Formula  Space group  System  Functional  Remark  Result  experiment
ordered MgS0.5Se0.5  P3m1, no. 156  -  PBEsol  -  lowest Γ-point phonon frequency excluding acoustic modes (imaginary reported as negative) 43.81 cm⁻¹  -
ordered InGa0.5Al0.5O3  P-6m2, no. 187  +0.8% uniaxial strain along [0001]  PBE  -  static dielectric constant κ 12.1  -
CdMn2SnO6  R3, no. 146  -  BLYP  -  maximum local spin moment 4.009 Bohr magnetons  -
BaSrTi2O6  Fm-3m  +3% biaxial strain in the (001) plane  LDA  -  average of the two in-plane principal stresses (tension taken as positive) 10.33 GPa  -
IrSi  P213, no. 198  -  PET-MAD-S 1.6 (machine-learned potential)  -  lowest Γ-point phonon frequency excluding acoustic modes (imaginary reported as negative) 114.2 cm⁻¹  -
ordered Ge0.1Si0.9  Imm2, no. 44  -  GFN1-xTB (tight binding)  -  calculated minimum direct band gap 0.634 eV  -
PbGeSi4  Imm2  -  PET-MAD-S 1.6 (machine-learned potential)  without LO-TO splitting  highest optical phonon frequency at Γ 466 cm⁻¹  -
Ru7Co  Amm2  -  PET-OMat-S (machine-learned potential)  -  lowest Γ-point phonon frequency excluding acoustic modes (imaginary reported as negative) 129.7 cm⁻¹  -
NaScBi2As2  Pmm2, no. 25  -  PBE  -  average volume per atom 26.3 Å³/atom  -
cubic ZrO2  -  -  PBEsol  -  mh* (harmonic average over directions) 0.703 mₑ  -
Zn5S4Se  R3m  at 6 GPa  PBEsol  -  average volume per atom 18.5 Å³/atom  -
ordered GdGe0.5Si0.5  Amm2, no. 38  +1.6% biaxial strain in the (001) plane  PET-OMat-S (machine-learned potential)  -  average volume per atom 23.8 Å³/atom  -
Cs3ZnBr5  I4/mcm  -3% biaxial strain in the (001) plane  LDA  doubtful  mh* (harmonic average over directions) 2.181 mₑ  -
Zr3Si3N8  R3, no. 146  +0.5% uniaxial strain along [0001]  PBE  -  average volume per atom 12.1 Å³/atom  -
NaInW2O8  P2/c, no. 13  P2/c order with 0% unlike pairs  PBEsol  -  calculated E_gap 3.27 eV  -
B6N5P  Cm  -4.5% biaxial strain in the (001) plane, other dimensions held  rev-vdW-DF2  -  density of states within about 0.4 eV of the Fermi energy 0.093 states/eV per atom; average of the two in-plane principal stresses (tension taken as positive) -22.80 GPa  -
HfZrSn2O8  Cmm2  -  PBE  -  average volume per atom 12.7 Å³/atom  -
alpha-LiAlO2  R-3m, no. 166  +0.5% biaxial strain in the (0001) plane  rigid-ion Morse (force field)  -  average volume per atom 8.0 Å³/atom  unstrained LiAlO2 (P41212): volume = 10.43 Å³/atom (345 K, diffraction)
CdNi2P2O8  Fddd, no. 70  -  PBE+U  -  magnetization M 0.00 μ_B/atom  -
TiMn2 Laves phase  -  -1.2% biaxial strain in the (0001) plane  r²SCAN  -  density of states within about 0.4 eV of the Fermi energy 0.640 states/eV per atom; spin polarization around the Fermi energy -17.07 %; maximum local spin moment 3.337 Bohr magnetons; E_strain 2.158 meV per atom; average of the two in-plane principal stresses (tension taken as positive) -2.356 GPa  -
HfSeS  P-3m1, no. 164  -1.5% biaxial strain in the (0001) plane  LDA  -  average volume per atom 21.4 Å³/atom  -
SnHfSiO6  P2, no. 3  at 1.5 GPa  HSE06@PBE  -  calculated E_gap 5.31 eV  -
MgSnO2  Pmm2, no. 25  Pmm2 order with 67% unlike pairs  r²SCAN+D3(BJ)  -  energy relative to the Imma ordering 14.24 meV per atom  -
GeSb2Se4  I-4m2, no. 119  at 3 GPa  PBEsol  -  average volume per atom 24.2 Å³/atom  -